According to DD-RSH-CAM with spin-orbit coupling, K2TlCl3 in Cmcm has a calculated bandgap of 4.5 eV. According to HSE, rhombohedral As$_{3}$La$_{3}$MnO in R3m has a calculated bandgap of 0.6 eV. According to DD-r2SCANH with spin-orbit coupling, 1:2 ordered perovskite barium calcium tantalate has a calculated bandgap of 5.8 eV. According to HSE, hexagonal I$_{3}$RbV in P6$_{3}$/mmc has a calculated bandgap of 3.7 eV. In experiments on ZnSnSb2 (I-42d), the band gap is 0.4 eV (chalcopyrite, 298 K). According to HSE, ZnSnSb2 in I-42d has a calculated bandgap of 0.6 eV. Measurements on Cs2TeBr6 (Fm-3m) find an optical gap of 2.2 eV (optical). According to an optimally tuned hybrid with spin-orbit coupling, vacancy-ordered double perovskite cesium hexabromotellurate(IV) in Fm$\bar{3}$m has a calculated bandgap of 3.3 eV. According to HSE, trigonal Cs$_{2}$F$_{6}$Po in P$\bar{3}$m1 has a calculated bandgap of 6.1 eV. According to HSE, orthorhombic scandium sesquitelluride in Fddd has a calculated bandgap of 0.6 eV. According to evGW0, K2PdI2Br4 in I4/mmm has a calculated bandgap of 0.9 eV. At the GGA-PBE level, CsNaI2 in Pna21 shows a calculated bandgap of 3.7 eV. At the HSE level, hexagonal AsGaO$_{3}$ in P6$_{3}$22 shows a calculated bandgap of 4.9 eV. According to r2SCAN+rVV10, tetragonal AgBr$_{6}$NaRb$_{2}$ in I4/m has a calculated bandgap of 0.4 eV. At the r2SCANh level, tetragonal Ba$_{2}$InKO$_{4}$ in I$\bar{4}$2m shows a calculated bandgap of 4.1 eV. At the r2SCAN+rVV10 level, monoclinic HgI$_{4}$K$_{2}$ in P2$_{1}$ shows a calculated bandgap of 2.4 eV. When EuNbO4 (C2/c) is measured, the optical gap is 4.73 eV (from a fit that allows for excitons, at an unstated temperature, by diffuse reflectance, on a powder). According to r²SCAN, tetragonal europium orthoniobate in I4$_{1}$/amd has a calculated bandgap of 0.5 eV. At the HSEsol level, rhombohedral Ba$_{2}$O$_{6}$SrW in R$\bar{3}$ shows a calculated bandgap of 4.5 eV. According to r²SCAN, CaEuAs in I4/mmm has a calculated bandgap of 0.0 eV. At the HSE level, BeGe(BO3)2 in R-3 shows a calculated bandgap of 6.2 eV. At the an optimally tuned hybrid with spin-orbit coupling level, rhombohedral Ba$_{2}$ClCuO$_{2}$ in R3m shows a calculated bandgap of 5.0 eV. According to HSE, rhombohedral Lu$_{2}$O$_{5}$RbSc in R3m has a calculated bandgap of 5.2 eV. According to r2SCAN+rVV10, orthorhombic ordered Cs$_{0.2}$Li$_{0.8}$Cl in Cmc2$_{1}$ has a calculated bandgap of 5.6 eV. According to GGA-PBE, orthorhombic BaBr$_{2}$ClCs in Pnma has a calculated bandgap of 4.5 eV. Experiment gives W2C (hexagonal) a band gap of 0 eV (a metal, no gap). According to r2SCAN+rVV10, α-tungsten hemicarbide in P$\bar{3}$m1 has a calculated bandgap of 0.0 eV. At the GGA-PBE level, rhombohedral Be$_{7}$Ir$_{2}$Ta$_{3}$ in R$\bar{3}$m shows a calculated bandgap of 0.0 eV. According to HSE, monoclinic Li$_{2}$NaNbO$_{4}$ in Pc has a calculated bandgap of 6.4 eV. According to r²SCAN, tetragonal CuLi$_{2}$O$_{4}$Sc in I$\bar{4}$m2 has a calculated bandgap of 0.5 eV. At the r2SCAN+U level, Fe5O6F2 in C2 shows a calculated bandgap of 1.1 eV. At the HSE level, Ba7Hf2O11 in I4/mmm shows a calculated bandgap of 3.9 eV. At the HSE level, tetragonal As$_{2}$BTl in I$\bar{4}$2d shows a calculated bandgap of 0.6 eV. According to HSE, triclinic BiLi$_{11}$O$_{8}$ in P$\bar{1}$ has a calculated bandgap of 3.4 eV. According to r2SCANh, CsAuS2 in C2/c has a calculated bandgap of 2.5 eV. According to r2SCAN+rVV10, orthorhombic LaLuO$_{4}$Sr in Pmc2$_{1}$ has a calculated bandgap of 3.4 eV.